Simulation summary

Q: What does DFT (r2SCAN) give for MgZrAgIn (Pmmm)?
A: The volume is 20.6 Å^3/atom.

Measurements on C7H5N3O6 (P-1) find a volume of 10.99 Å³/atom (293 K, diffraction).
Q: What does r2SCAN+rVV10 give for C7H5N3O6 (P-1)?
A: The volume is 9.9 Å^3/atom.

Task: estimate the DFT (r2SCAN) result for Y3Sc7Pt4 (C2/m).
Answer: volume 22.6 Å^3/atom

Task: estimate the DFT (r2SCAN) result for Rb2FeTe3O12 (R-3m).
Answer: volume 14.2 Å^3/atom

Q: What does r2SCAN+rVV10 give for La6AgTe8 (R-3)?
A: The volume is 33.4 Å^3/atom.

Task: estimate the DFT (r2SCAN) result for Ni5ZnSb (P4/mmm).
Answer: volume 12.9 Å^3/atom

Q: What does DFT (r2SCAN) give for Ta2CoAs (Amm2)?
A: The volume is 15.2 Å^3/atom.

Task: estimate the r2SCAN+rVV10 result for SrCaMgSbP (Cmc2_1).
Answer: volume 28.3 Å^3/atom